First-principles data

## GeSi₃Te₄Ti₂Zr₂ [C2, #5]
OFR2 results
average DOS within approximately ±0.4 eV of the Fermi level: 0.247 states/eV per atom

## C₅Ta₄Ti [R3̄m, #166]
PET-OMat-S (machine-learned potential) results
G_VRH: 180.3 GPa
Hill-averaged Young's modulus: 450.8 GPa
C11: 533.4 GPa
C12: 173.0 GPa
C13: 199.2 GPa
C33: 492.9 GPa

## BaSbAs2 [C2/m], +2.25% shear strain between [010] and [100]
DFT-r2SCAN results
average DOS within approximately ±0.2 eV of the Fermi level: 0.050 states/eV per atom
E(ε) − E(0): 1.265 meV atom⁻¹
tangential stress: 0.596 GPa

## O₃W [P4/nmm, #129], [100], [001] shear strain component = +6.75%
DFT-HSE06 results
remark: doubtful
harmonic average of the effective mass of holes over crystal directions: 1.532 mₑ

## Al₉NiRu₂Ta₄ [P4mm, #99]
vdW-DF-C09 results
remark: doubtful: it includes the strain energy of another functional's geometry
E_form: -0.22 eV per atom

## BaCu₂Ga₂Y [P3̄m1, #164]
PBEsol+SOC results
average DOS within approximately ±0.2 eV of the Fermi level: 0.720 states/eV per atom

## OZn [P3m1, #156], -1.2% uniaxial deformation along [112̄0]
DFT-r2SCAN results
mean atomic volume: 11.8 Å³/atom
experimental value: unstrained OZn (P63mc): volume = 11.90 Å³/atom (298 K, diffraction)

## 2H-WTe2 [P63/mmc], at 2 GPa
rev-vdW-DF2 results
electron band mass: 0.39 mₑ

## Sc2CF2 [P-3m1]
optB88-vdW results
electron band mass: 0.63 mₑ

## S₇SeSnZn₇ [P3m1, #156]
optB88-vdW results
mean atomic volume: 22.1 Å³/atom

## PPbTe₂Y₄ [Imma, #74]
DFT-HSE06 results
average DOS within approximately ±0.4 eV of the Fermi level: 0.234 states/eV per atom

## La₂LuO₉Sc₃ [P3m1, #156]
SevenNet-0 (machine-learned potential) results
frequency of the lowest Γ-point optical mode (negative values denote imaginary frequencies): 48.25 cm^-1

## STaTe₃Zr [P3m1, #156]
SCAN+rVV10 results
E_form: -0.76 eV per atom

## Pb3ZnS4 [P-43m]
DFT (LDA) results
E_form: -0.40 eV per atom

## Gd2Pd6In [P-3m1], +0.75% uniaxial strain along [0001]
DFT-r2SCAN results
remark: doubtful
average DOS within approximately ±0.2 eV of the Fermi level: 0.355 states/eV per atom

## AgCo₂In₄Ti₄ [P2/m, #10], +1.2% isotropic strain within the (001) plane
DFT-PBEsol results
remark: doubtful: the average over energy may be far from the value at the Fermi level itself, and can even change the other way
average DOS within approximately ±0.4 eV of the Fermi level: 0.721 states/eV per atom